DFT results

1. RbTlSe2 (space group I-4m2): HSEsol theoretical direct band gap 1.14 eV, theoretical band gap with SOC 1.03 eV, theoretical density 5.99 g/cm³, energy relative to competing phases 36 meV/atom
2. NaMnGa2As (space group P4/nmm): DFT (r2SCAN) magnetic moment per atom 0.0 μ_B/atom
3. TiMnN2 (space group P6_3mc, no. 186): DFT (r2SCAN) maximum local moment m_max 3.44 μB, μ_0M_s 0.00 T, energy of the lowest non-ferromagnetic order relative to the ferromagnetic state -477 meV per magnetic atom
4. MnLa2BaS5 (space group I4/mcm, no. 140): DFT (r2SCAN) noncollinear (NCL) energy gain ΔE vs. the lowest collinear (CL) state 0.0 meV per magnetic atom, energy gain of noncollinear order at fixed geometry 0.0 meV per magnetic atom, E(lowest coplanar or collinear) − E(noncoplanar) 0.0 meV per magnetic atom, energy lowering from the trial's own spin structure to the most stable one found, whether collinear or non-collinear 0.0 meV per magnetic atom, net moment per magnetic atom from an unconstrained noncollinear calculation 0.00 μB, net magnetization μ₀M with unconstrained spin directions 0.00 T
5. BaLaFe2O6 (space group P4/mmm): r2SCAN+U theoretical density 6.59 g/cm³, energy relative to competing phases 1 meV/atom, total density of states (TDOS) at E_F 0.10 per eV per atom
6. B2 CoHf: DFT-PBE average volume per atom 16 Å³ per atom [experiment: volume = 15.84 Å³/atom (diffraction)]
7. Ni4Pr3Ge4 (space group Immm, no. 71): DFT-PBE E_form -0.7 eV per atom
8. FeSr3BaO5 (space group Pmmm, no. 47): r2SCAN+rVV10 theoretical density 5.38 g/cm³, energy relative to competing phases 71 meV/atom, E_coh 5.40 eV per atom
9. Sc2YGe (space group P4/mmm, no. 123): DFT (r2SCAN) magnetic moment per atom 0.0 μ_B/atom
10. PtNaCs (space group Pnma, no. 62): DFT-PBE average volume per atom 32 Å³ per atom
11. rocksalt mercury selenide (space group Fm-3m, no. 225): DFT-PBE E_form -0.1 eV per atom [experiment: HgSe (cubic, F-43m): formation enthalpy = -59 kJ/mol]
12. Co2Se2ICl (space group Pmm2, no. 25): PBEsol+DMFT at 600 K, paramagnetic DMFT mass renormalization 1.4, coefficient of the T-linear electronic heat capacity per formula unit in DMFT 6.5 mJ/(mol K²), maximum instantaneous local moment along a single axis (DMFT) 1.37 μB, largest long-lived local moment of the paramagnet along a single axis from dynamical mean-field theory 0.2 μB, DMFT gap in the paramagnetic phase 0.0 eV
13. Cd2BiI7 (space group P-1, no. 2): r2SCAN+rVV10 average volume per atom 42 Å³ per atom
14. Hf2MoRe3 (space group R-3m): DFT (r2SCAN) average volume per atom 17 Å³ per atom
15. Ga2ZnMn4Ti (space group I4_1/amd, no. 141): DFT (r2SCAN) theoretical density 6.89 g/cm³, E_coh 3.34 eV per atom, total density of states (TDOS) at E_F 0.475 per eV per atom
16. PdBaS2 (space group Cmcm, no. 63): hybrid DFT (HSE06) theoretical direct band gap 1.31 eV
17. SnBa (space group P2_12_12_1, no. 19): DFT-PBE E_form -0.7 eV per atom
18. Bi2B3O6(PO4) (space group P1): DFT (r2SCAN) theoretical density 5.35 g/cm³, energy relative to competing phases 54 meV/atom, E_coh 5.60 eV per atom
19. IrCs3O2 (space group P4_2/mnm, no. 136): DFT (r2SCAN) theoretical density 5.88 g/cm³, energy relative to competing phases 27 meV/atom, E_coh 3.51 eV per atom
20. Tl2CsSbTe4 (space group I-42m, no. 121): r2SCAN+rVV10 theoretical energy gap 0.3 eV
21. BiTl3Te3 (space group Cc, no. 9): r2SCAN+rVV10 E_form -0.3 eV per atom
22. SnPbCs2I6 (space group Fm-3m, no. 225): r2SCAN+rVV10 E_form -1.1 eV per atom
23. Hf5C4 (space group P-3m1, no. 164), no spin: DFT (r2SCAN) average volume per atom 14 Å³ per atom
24. SnSrBaS4 (space group Ama2, no. 40): hybrid DFT (HSE06) theoretical direct band gap 3.52 eV